W2S3Te (space group Pmn21)
functional: PBE+D3(BJ)
calculated band gap: 0.71 eV

GaF3 (space group Pm-3m)
functional: HSE06@PBE
calculated band gap: 6.60 eV
measured: GaF3 (rhombohedral, R-3c): band gap = 9.6 eV

Sn2Ge2TeSe3, sheet
functional: RPBE
calculated band gap: 0.76 eV

HfZrTi2O8 (space group P2)
functional: PBE
calculated band gap: 2.78 eV

HfZr3O8 (space group P-4m2)
functional: PBEsol
calculated band gap: 4.05 eV

ZrHf2O6 (space group C222)
functional: HSE06@PBE
calculated band gap: 6.06 eV

Sn3PbTe4 (space group Pm-3m)
functional: r²SCAN+rVV10
remark: doubtful: the gap is so narrow that the bands may be crossed or inverted
calculated band gap: 0.08 eV

Mn3AlC (space group Pm-3m)
functional: LDA
calculated band gap: 0.00 eV

ilmenite-type CdSnO3, (0001) slab, 15.0 Å film
functional: vdW-DF2
calculated band gap: 1.44 eV
measured: bulk CdSnO3 (ilmenite, R-3): band gap = 3.07 eV

ZrSnN2Cl2 (space group C2/m), atomically thin sheet, 1 layer
functional: HSE06@PBE
calculated band gap: 2.62 eV

TaW (space group Cmmm), (100) surface, 8.0 Å film
functional: LDA
calculated band gap: 0.00 eV

BaZrO3 (space group Imma)
functional: PBE0@PBE
calculated band gap: 5.76 eV
measured: BaZrO3 (Pm-3m): optical gap = 4.76 eV (assuming an indirect gap, at an unstated temperature, from a Tauc plot of transmission, on a single crystal)

CoPt2Ni (space group Pmmm), (110) slab, 4.3 Å film
functional: PBEsol
calculated band gap: 0.00 eV

AgBiAsI (space group R3m), (11-20) surface, 6.2 Å film
functional: PBEsol
remark: doubtful: the cells may differ in a second way, such as a distortion that only some of them made, so their differences needn't come from the stated change
calculated band gap: 0.00 eV

ZrSnSe4 (space group P2/m), atomically thin sheet, 1 layer
functional: rVV10
calculated band gap: 0.00 eV

Al5InP6 (space group Cm), (010) slab, 11.7 Å film
functional: HSE06
calculated band gap: 1.91 eV

SnGeO4 (space group I41md)
functional: HSE06@PBE
calculated band gap: 2.83 eV

InGa2AlP4 (space group Cm)
functional: PBE0@PBE
calculated band gap: 2.84 eV

Cd3SSeTe (space group P3m1), (11-20) slab, 6.6 Å film
functional: HSE06
calculated band gap: 2.32 eV

TiSn2S3Se3 (space group R3)
functional: HSE06
calculated band gap: 0.78 eV

ZrSn2S6 (space group C2/m), atomically thin sheet, 2 layers
functional: r²SCAN+D3(BJ)
calculated band gap: 1.29 eV

MoSeTe (space group Pmn21), sheet, 1 layer
functional: HSEsol
calculated band gap: 0.39 eV

BaSrBi (space group I4/mmm), (100) slab, 10.2 Å film
functional: PBEsol
calculated band gap: 0.00 eV

1T-TiSe2 (space group P-3m1), atomically thin sheet, 1 layer
functional: LDA
calculated band gap: 0.00 eV
measured: TiSe2 (normal phase, 2 trilayers, P-3m1): band gap = 0.05 eV (few layers, film, 2 layers, 300 K, ARPES lineshape fitting)

4H-SiC, (10-10) slab, 10.7 Å film, hydrogen-capped
functional: LDA
calculated band gap: 2.53 eV
measured: bulk SiC (4H, P63mc): band gap = 3.1 eV (298 K)

Au5CuSn6 (space group P-3m1), (10-10) slab, 3.7 Å film
functional: PBEsol
calculated band gap: 0.00 eV

IrCoGeSi, slab cut parallel to the (100) plane, about 14 Å thick (on the ordered crystal's own axes), with Pd for the outermost Ge
functional: r²SCAN
calculated band gap: 0.00 eV

α-Li2O, (111) slab, 15.9 Å film
functional: HSE06@PBE
calculated band gap: 4.33 eV
measured: bulk Li2O (Fm-3m): band gap = 8.0 eV (single crystal)

CuSnP2 (space group I-42d)
functional: PBE
calculated band gap: 0.00 eV

Cs2GeF6 (space group Fm-3m), (110) slab, 6.5 Å film
functional: MS2
calculated band gap: 6.52 eV

HfSSe (space group P-3m1), sheet, 2 layers
functional: PBE0@PBE
calculated band gap: 2.11 eV

WSeTe (space group P63mc), sheet, 2 layers
functional: LDA
calculated band gap: 0.73 eV